Q: What does r2SCAN meta-GGA give for Hg2GeSiP4 [I-4, tetragonal]?
A: The electron DOS effective mass is 0.11 mₑ, the effective density of states in the conduction band at 300 K is 9.6e+17 per cm³, the gap to the next-higher conduction band is 0.41 eV, the hole effective mass mp* is 0.35 mₑ, the m*_DOS,h is 0.38 mₑ and the Nv at 300 K is 6e+18 per cm³.

Task: estimate the r2SCAN meta-GGA result for Ba3Ag2Au4 [C2/m].
Answer: Re(ε) at 633 nm -3.5 and imaginary part of the dielectric function at 633 nm 13

Task: estimate the r2SCAN meta-GGA result for Zr7As2P2 [Imm2, orthorhombic].
Answer: mean atoms-in-molecules (AIM) charge on Zr 1.08 e, mean atoms-in-molecules (AIM) charge on As -1.78 e and mean atoms-in-molecules (AIM) charge on P -2.01 e

Task: estimate the r2SCAN meta-GGA result for MgNb4Ir5 [P4/mmm, tetragonal].
Answer: PDOS(EF) of niobium 4d orbitals per eV per atom of Nb 1.05 and PDOS(EF) of iridium 5d orbitals per eV per atom of Ir 0.45

Q: What does r2SCAN+U give for CoSnF6 [R-3, rhombohedral]?
A: The effective mass of electrons in the (001) plane is 0.63 mₑ and the electron effective mass along c is 0.58 mₑ.

Task: estimate the r2SCAN+U result for V4O5F7 [P1, triclinic].
Answer: calculated band gap Eg 1.22 eV

Task: estimate the HSE06 hybrid DFT result for BaNi2V2O8 [R-3].
Answer: largest absolute integrated magnetization in any Ni atomic sphere 1.70 Bohr magnetons
As measured, it has an ordered moment of 1.55 μB (for Ni, 8 K, neutron powder diffraction).

Q: What does r2SCAN+rVV10 give for PbSeBr6 [R-3]?
A: The electron DOS effective mass is 2.2 mₑ, the effective density of states in the conduction band at 300 K is 8e+19 per cm³, the gap to the next-higher conduction band is 0.25 eV, the hole effective mass mp* is 0.38 mₑ, the m*_DOS,h is 0.35 mₑ and the Nv at 300 K is 5.3e+18 per cm³.